* TlMgSbBr₆ [P312]: GGA-PBEsol electron effective mass m* 1.01 mₑ
* PdS2 [Pnnm], +1.2% biaxial strain in the (100) plane: HSE calculated bandgap energy 0.00 eV [experiment: unstrained PdS2 (Pbca): band gap = 0.7 eV]
* Rb2AuNiF6 [Fm-3m], on the lattice of Rb2AgNiF6: GGA-PBEsol average DOS within approximately ±0.2 eV of the Fermi level 0.124 states/eV per atom, spin polarization around the Fermi energy 90.03 %, largest local magnetic moment (spin contribution) 1.009 μB
* CaMn2Sb2 [P-3m1]: WC (remark: not the ground state) average DOS within approximately ±0.2 eV of the Fermi level 1.114 states/eV per atom, spin polarization around the Fermi energy -44.05 %, largest local magnetic moment (spin contribution) 4.052 μB [experiment: ordered moment = 3.38 μB (for Mn, by neutron diffraction, on a powder, where another study found 2.8 μB)]
* calcium palladium oxide (CaPd₄O₈) [R3̄m]: MS0 (remark: doubtful: it includes the strain energy of another functional's geometry) heat of formation -0.97 eV per atom
* strontium magnesium phosphide (Sr₃Mg₂P₄) [C2/m], biaxially strained by +2% in the (100) plane: r²SCAN E_strained − E_unstrained 6.827 meV atom⁻¹, direction-averaged in-plane stress σip (positive for tension) 2.205 GPa
* intermetallic TaV₅Rh₂ [P4̄m2], biaxially strained by -2% in the (001) plane: PET-OMAD-S (machine-learned potential) average volume per atom 13.4 Å^3/atom
* ordered GaSe₀.₅S₀.₅ [R3m], R3m configuration, 33% heteroatomic pairs: CAM-B3LYP calculated bandgap energy 4.71 eV
* intermetallic MgMnCoPt [P4̄2m], biaxially strained by -1% in the (100) plane: GGA-PBEsol average volume per atom 13.3 Å^3/atom
* Co5Pd2Ni5 [C2/m], -3% biaxial strain in the (010) plane: r²SCAN calculated bandgap energy 0.00 eV
* D022 vanadium trialuminide [I4/mmm]: GGA-PBEsol θD from elastic constants 707.6 K
* hafnium zirconium vanadium nitride (Hf₃Zr₂VN₆) [P3m1], biaxially strained by +1% in the (0001) plane: r²SCAN unit-cell edge length a 3.136 Å, lattice parameter c 16.15 Å, crystallographic density Dx 10.30 g/cm3, nearest-neighbor distance averaged over all atoms 2.245 Å, shortest Hf nearest-neighbour distance 2.254 Å, longest Hf–X distance (X = first-shell neighbor) 2.273 Å
* W₂SSe₂Te [P3m1], biaxially strained by +0.8% in the (0001) plane: rev-vdW-DF2 E_strained − E_unstrained 1.526 meV atom⁻¹, direction-averaged in-plane stress σip (positive for tension) 1.688 GPa
* tungsten titanium tin selenide (WTiSn₂Se₈) [C2/m]: GGA-PBEsol heat of formation -0.49 eV per atom
* Ag₂HgSiS₄ [Pmn2₁]: r²SCAN heat of formation -0.43 eV per atom
* intermetallic ReFe [C2/m]: r²SCAN (remark: doubtful: a missing or small moment may come from starting with too little spin, or none) heat of formation 0.36 eV per atom